CSi$_{4}$(010) (space group C2/m) (slab thickness = 3.5 Å) was studied in DFT-PBEsol, where its work function equals 4.60 eV.

Within DFT-PBE, a neutral As vacancy (site 2 of 3) in Al2PAs (space group P3m1) (48-atom cell) (remark: doubtful: the moment doesn't fit the electron count, so bands are partly filled on this k-mesh) is found to have a net spin moment of the cell of 0.778 μB and a largest spin moment on one atom of 0.187 μB.

alpha-tin monoselenide was studied in rVV10, where its volume equals 28.8 Å³ per atom. As measured, SnSe (Fm-3m) has a volume of 27.27 Å³/atom (diffraction).

ordered In$_{0.5}$Al$_{0.5}$N (space group I$\bar{4}$2d) was studied in DFT-HSE06, where its computed band gap equals 2.72 eV. In experiments on In0.5Al0.5N (alloy, wurtzite, P63mc), the optical gap is 2.56 eV (film, sputtered on sapphire, degenerate n-type 10^20-10^21 cm-3, Burstein-Moss shifted).

Within LAK, the (110) surface of GdVO4 (space group I41/amd) (7.7 Å film) is found to have an ionization potential of 7.74 eV.

Within DFT-PBE, Y$_{2}$Sc$_{3}$N$_{5}$(100) (space group C2/m) (slab thickness = 9.5 Å) is found to have a surface energy of 2.84 J/m².

Fe$_{2}$Co$_{3}$NiO$_{8}$ (space group R$\bar{3}$m) was studied in PET-OMat-S (machine-learned potential), where its volume equals 10.0 Å³ per atom.

Within DFT-PBEsol, Ge$_{2}$SnN$_{4}$ (space group P2$_{1}$/m) is found to have a formation energy of -0.08 eV per atom.